{"formula": "orthorhombic Sn3Si7", "sg": "Imm2, orthorhombic", "xc": "r2SCAN", "lattice constant a [Å]": 4.051, "lattice constant b [Å]": 4.087, "lattice constant c [Å]": 29.09}
{"formula": "monoclinic Hg2Mg3STe3Se", "sg": "Pm, monoclinic", "xc": "PBEsol", "formation energy [eV per atom]": -0.6}
{"formula": "Mg2LaZn4", "sg": "I4/mmm", "case": "(100) surface, 6.9 Å film", "xc": "r2SCAN", "surface energy [J/m²]": 1.1}
{"formula": "orthorhombic TaW3Se6Te2", "sg": "Pmm2, orthorhombic", "case": "Fe-for-W substitution (site 2 of 3), 1 out of 6", "xc": "rVV10", "density of states within about 0.4 eV of the Fermi level [states/eV per atom]": 0.427, "spin polarisation near the Fermi level [%]": 25.44, "net spin moment of the cell [μB]": 1.867, "largest spin moment on one atom [μB]": 2.051}
{"formula": "tetragonal CrTaC2(110) surface", "sg": "P4/mmm, tetragonal", "case": "t_film = 8.6 Å", "xc": "LDA", "density of states within about 0.2 eV of the Fermi level [states/eV per atom]": 0.870, "largest spin moment on one atom [μB]": 0.000}
{"formula": "CrB-type WB", "xc": "r²SCAN+rVV10", "density of states within about 0.2 eV of the Fermi level [states/eV per atom]": 0.372, "mean Fermi velocity [10⁵ m/s]": 6.916}
{"formula": "tetragonal Fe2Ni3Cu", "sg": "P4/mmm, tetragonal", "xc": "EAM (force field)", "lowest optical phonon at the zone centre (negative if imaginary) [cm⁻¹]": 99.21}
{"formula": "orthorhombic Sc3Te4", "sg": "Pbam, orthorhombic", "case": "I-for-Te substitution (4-fold site), 1 out of 16", "xc": "r2SCAN", "density of states within about 0.4 eV of the Fermi level [states/eV per atom]": 0.447}
{"formula": "Heusler HfCu2Al", "sg": "Fm-3m, cubic", "case": "Au-for-Cu substitution, 1 out of 16", "xc": "r2SCAN", "lattice constant a [Å]": 6.190, "mean distance from the doped site to its 8 nearest neighbours [Å]": 2.747, "change in volume per atom [%]": 1.481}
{"formula": "monoclinic YFe2O4", "sg": "P2/m, monoclinic", "case": "Ga-for-Fe substitution, 1 out of 8", "xc": "r2SCAN", "lattice constant a [Å]": 5.985, "lattice constant b [Å]": 3.493, "lattice constant c [Å]": 8.534, "mean distance from the doped site to its 5 nearest neighbours [Å]": 1.947, "change in volume per atom [%]": 0.041}
{"formula": "hexagonal Li2S(11-20) surface", "sg": "P63/mmc, hexagonal", "case": "t_film = 9.7 Å", "xc": "PBEsol", "ionization potential [eV]": 5.0}
{"formula": "monoclinic Pd8Te7Cl", "sg": "Cm, monoclinic", "case": "short dopant–dopant distance", "xc": "LDA", "density of states within about 0.4 eV of the Fermi level [states/eV per atom]": 0.536}
{"formula": "orthorhombic BaH2TeO2F4(100) surface", "sg": "Pmn21, orthorhombic", "case": "t_film = 16.4 Å", "xc": "r²SCAN+D3(BJ)-ATM", "theoretical band gap [eV]": 5.4, "measured": "bulk BaH2TeO2F4 (Pmn21): optical gap 5.9 eV"}
{"formula": "hexagonal RbAuTe", "sg": "P63/mmc, hexagonal", "case": "K-for-Rb substitution, 1 out of 8", "xc": "LDA", "remark": "doubtful: it includes the strain energy of another functional's geometry", "substitution energy [eV]": 0.0}
{"formula": "monoclinic CaYCuTe3(010) surface", "sg": "P21/m, monoclinic", "case": "t_film = 4.2 Å", "xc": "HSE06", "electron affinity [eV]": 3.2}
{"formula": "cubic HfZr3Co4Ni4Zn4", "sg": "P-43m, cubic", "xc": "PET-OMat-S (machine-learned potential)", "volume [Å³ per atom]": 14}